Computed values

r²SCAN predicts that TiCu2Co2 (space group I4/mmm) has a formation energy of 0.03 eV/atom.
CHGNet 0.3.0 (machine-learned potential) gives stannite Cu2CdSnSe4 (space group I-42m) (-1.2% biaxial strain in the (100) plane) an average volume per atom of 25.3 A^3/atom. When unstrained Cu2CdSnSe4 (I-42m) is measured, the volume is 24.26 Å³/atom (diffraction).
PBEsol gives Mg2Pd2Al (space group Immm) (+1.5% uniaxial strain along [001], other dimensions held) a softest optical mode frequency at q = 0 (negative if unstable) of 85.99 cm⁻¹.
HSE06 predicts that Mg4ZnCd3Ga4 (space group P-43m) has a calculated bandgap of 0.00 eV.